Calculated properties

crystal, space group, case, functional, remark, highest zone-center phonon [cm⁻¹], measured
Cd2HgZnSe4, Cm, -0.8% biaxial strain in the (001) plane, r²SCAN, without LO-TO splitting, 208, -
HfPtSi, Pnma, -, PET-OMAD-S (machine-learned potential), without LO-TO splitting, 381, -
Hf3ZrCN3, Pm-3m, -, PBEsol, without LO-TO splitting, 577, -
ordered Sn0.125Si0.875, I-42m, -, PBEsol, without LO-TO splitting, 499, -
Sn2Mn2Y, I4/mmm, constrained to the YMn2Ge2 lattice, PET-OMat-S (machine-learned potential), without LO-TO splitting, 332, -
ordered SrMo0.5W0.5O3, P-1, -, PBEsol, without LO-TO splitting, 741, -
PbGeSi4, P3m1, -, PBEsol, without LO-TO splitting, 469, -
Au2MgSe4, I41/a, -, MACE-MPA-0 (machine-learned potential), without LO-TO splitting, 206, -
dihafnium sulfide, P63/mmc, -1.2% uniaxial deformation along [11-20], r²SCAN, without LO-TO splitting, 318, -
LaAuPd2, R3m, -, HSE06, without LO-TO splitting, 181, -
AcRbSe2, P63/mmc, constrained to the RbAcTe2 lattice, SevenNet-0 (machine-learned potential), without LO-TO splitting, 126, -
V2Sn, I4/mmm, -, PET-OMAD-S (machine-learned potential), without LO-TO splitting, 273, -
ThAg2K2S4, C2/m, +1.6% uniaxial deformation along [100], HSE06, without LO-TO splitting, 283, -
PtCuW2, P4/mmm, -, r²SCAN, without LO-TO splitting, 203, -
ordered Mg0.8Zn0.2O, Immm, P = 8 GPa, PBEsol, without LO-TO splitting, 639, -
ordered AlP0.25As0.25Sb0.5, P-4m2, -, PBEsol, without LO-TO splitting, 393, -
PbSi3CGe3, Amm2, -, r²SCAN, without LO-TO splitting, 610, -
ScRhPtAu, Pmmm, -, PET-MAD-S 1.6 (machine-learned potential), without LO-TO splitting, 228, -
ordered Mg1.5Zn0.5Ag, P4/mmm, -, PET-MAD-S 1.6 (machine-learned potential), without LO-TO splitting, 248, -
Be2CuAlTe4, I-42m, at 3 GPa, PBEsol, without LO-TO splitting, 498, -
SrEuSb2As2, Pm, -, MACE-MPA-0 (machine-learned potential), without LO-TO splitting, 144, -
Ti3TaSi4, Pm, -, SevenNet-l3i5 (machine-learned potential), without LO-TO splitting, 446, -
Zr2HfS3Se3, P3m1, constrained to the TiZr2S3Se3 lattice, r2SCAN+rVV10, without LO-TO splitting, 342, -
L12 Ru3Nb, -, +1% uniaxial deformation along [001], PBEsol, without LO-TO splitting, 210, -
NiHfSi4, R-3m, -, PBEsol, without LO-TO splitting, 416, -
ordered Co4Sn0.5Ge0.5, C2/m, -, r²SCAN, without LO-TO splitting, 318, -
ZnHgCd4S6, P3m1, -, r²SCAN, without LO-TO splitting, 323, -
InGaAl2P4, P-42m, -, r²SCAN, without LO-TO splitting, 426, -
europium dicarbide, I4/mmm, +2% (001) biaxial strain, PBEsol, without LO-TO splitting, 1742, "unstrained EuC2 (C2/c): highest zone-centre phonon 1837 cm⁻¹ (powder, Raman)"
Ti2GaN, R-3m, -, PET-OMat-S (machine-learned potential), without LO-TO splitting, 599, -
HfPdCu, P4/nmm, -, PET-OMat-S (machine-learned potential), without LO-TO splitting, 196, -
ordered Ba0.25Sr0.75O, Pm-3m, +2% (001) biaxial strain, LDA+SOC, without LO-TO splitting, 319, -